DFT results

Ga$_{2}$CuPt (space group I$\bar{4}$m2); HSE; atomic volume: 14.2 Å3/atom
Cr$_{6}$Ta$_{3}$ZrHf$_{2}$ (space group Cmmm); GGA-PBEsol (remark: without LO-TO splitting); ω$_{max}$(Γ): 242 cm-1
GaAsSe$_{4}$ (space group P$\bar{4}$2c); r²SCAN+D3(BJ); electron band mass: 0.74 m0
Ga$_{2}$InAg$_{3}$O$_{6}$ (space group C2/m); r²SCAN+D4; heat of formation: -1.38 eV atom⁻¹
La2PtCu (space group Amm2), -1.2% biaxial strain in the (100) plane; mBEEF; atomic volume: 24.6 Å3/atom
InGaY2N4 (space group R3m), +1.2% uniaxial strain along [11-20]; GGA-PBEsol; E$_{strain}$: 0.834 meV per atom; applied uniaxial stress (σ > 0 for tension): 1.403 GPa
LiZnSbO4 (space group I-4); MS-PBEl (remark: doubtful); directional harmonic mean hole mass ⟨1/m$_{h}$*⟩⁻¹: 4.959 m0
Ga$_{2}$Ti$_{2}$La (space group I4/mmm); r²SCAN+SOC; density of states N(E) averaged over approximately E$_{F}$ ± 0.2 eV: 0.798 states/eV per atom; highest spin magnetic moment among all atomic sites: 0.883 μB; largest orbital moment magnitude on any atom: 0.017 μB
ordered Na$_{0.5}$Li$_{1.5}$O (space group P$\bar{4}$m2); rMGGAC (remark: doubtful); directional harmonic mean hole mass ⟨1/m$_{h}$*⟩⁻¹: 1.923 m0
TiIn$_{2}$CaO$_{6}$ (space group R3), at 3 GPa; HSE; calculated direct band gap: 4.487 eV
Sn6SiC (space group P3m1); optB88-vdW; atomic volume: 29.8 Å3/atom
Cu$_{3}$Ir$_{4}$ (space group R3); rMS-RPBEl (remark: doubtful: it includes the strain energy of another functional's geometry); heat of formation: 0.13 eV atom⁻¹
BaAu2Ga2 (space group I4/mmm), +2.25% uniaxial strain along [001]; r²SCAN; density of states N(E) averaged over approximately E$_{F}$ ± 0.2 eV: 0.529 states/eV per atom; E$_{strain}$: 1.467 meV per atom; applied uniaxial stress (σ > 0 for tension): 0.836 GPa
GaNiO$_{3}$ (space group P6$_{3}$/mmc), (11$\bar{2}$0) plane strained biaxially by +1%, remaining dimensions unchanged; r²SCAN (remark: without LO-TO splitting); ω$_{max}$(Γ): 715 cm-1
PoTe3Se8 (space group P2/m); rVV10; heat of formation: -0.01 eV atom⁻¹
MnMg$_{2}$I$_{6}$ (space group C2/m); LDA (remark: doubtful); directional harmonic mean hole mass ⟨1/m$_{h}$*⟩⁻¹: 1.484 m0
MgAuCsTe$_{2}$ (space group Cmme), (010) biaxial strain, ε = +1.5%; SevenNet-0 (machine-learned potential); E$_{strain}$: 0.948 meV per atom; average in-plane stress (tensile positive): 0.262 GPa
BaS$_{3}$ (space group Aea2); HSE (remark: without LO-TO splitting); ω$_{max}$(Γ): 506 cm-1
AsGaO$_{2}$S (space group P4mm); SevenNet-l3i5+D3(BJ) (machine-learned potential); atomic volume: 14.5 Å3/atom
Hf$_{3}$S$_{2}$SeTe$_{3}$ (space group R3), (0001) plane strained biaxially by -3%, remaining dimensions unchanged; optB88-vdW; calculated E$_{gap}$: 0.00 eV
PbMn$_{4}$Sr$_{2}$Ge$_{3}$ (space group Amm2); PET-OMat-S (machine-learned potential); G$_{H}$: 25.17 GPa; Hill-averaged Young's modulus: 58.37 GPa; Poisson's ratio (Voigt–Reuss–Hill average): 0.160; longitudinal wave velocity of the polycrystalline aggregate: 3.111 km/s; polycrystalline transverse sound velocity: 1.980 km/s; Debye temperature (elastic): 234.1 K
TiTaNb$_{2}$Si$_{2}$ (space group Immm); OFR2; density of states N(E) averaged over approximately E$_{F}$ ± 0.4 eV: 0.553 states/eV per atom
Zn$_{2}$PCl$_{2}$ (space group C2/m); GGA-PBEsol; directional harmonic mean hole mass ⟨1/m$_{h}$*⟩⁻¹: 0.648 m0; G$_{H}$: 17.88 GPa; Hill-averaged Young's modulus: 47.64 GPa; Poisson's ratio (Voigt–Reuss–Hill average): 0.332; longitudinal wave velocity of the polycrystalline aggregate: 4.329 km/s
LaTe$_{2}$ (space group P2$_{1}$/c); PET-OMat-S (machine-learned potential); atomic volume: 32.5 Å3/atom [observed: LaTe2 (P4/nmm): volume = 31.74 Å³/atom (diffraction)]
Cu$_{2}$CaGeSi (space group I4mm); BLYP; density of states N(E) averaged over approximately E$_{F}$ ± 0.2 eV: 0.327 states/eV per atom
CdGeTeO$_{6}$ (space group P312); BEEF-vdW; elastic stiffness constant C$_{33}$: 129.2 GPa; elastic stiffness constant C$_{44}$: 33.26 GPa; Poisson's ratio (Voigt–Reuss–Hill average): 0.303; longitudinal wave velocity of the polycrystalline aggregate: 5.490 km/s; polycrystalline transverse sound velocity: 2.918 km/s; Debye temperature (elastic): 416.6 K
Zn$_{3}$VNb$_{2}$Ti$_{6}$ (space group Cmmm); GGA-PBEsol; D$_{calc}$: 6.392 g/cm³; average nearest-neighbor distance: 2.695 Å; unit-cell parameter a: 4.529 Å; lattice parameter b: 13.62 Å; lattice constant c: 6.062 Å; mean nearest-neighbour (NN) distance of vanadium for a coordination number of 8: 2.692 Å
AlGa$_{2}$N$_{2}$As (space group P3m1), at 2 GPa; GGA-PBEsol; atomic volume: 14.0 Å3/atom
AlGa$_{2}$Ta (space group I4/mmm); PET-OMat-S (machine-learned potential); minimum optical phonon frequency ω$_{min}$ at the Γ point (imaginary modes negative): 120.4 cm-1
TiIrAl3 (space group P3m1); optB86b-vdW; density of states N(E) averaged over approximately E$_{F}$ ± 0.2 eV: 0.588 states/eV per atom
InPdRhY (space group F$\bar{4}$3m); GGA-PBEsol; heat of formation: -0.74 eV atom⁻¹
RhGaLi$_{2}$O$_{4}$ (space group P2/m); GGA-PBEsol (remark: without LO-TO splitting); ω$_{max}$(Γ): 554 cm-1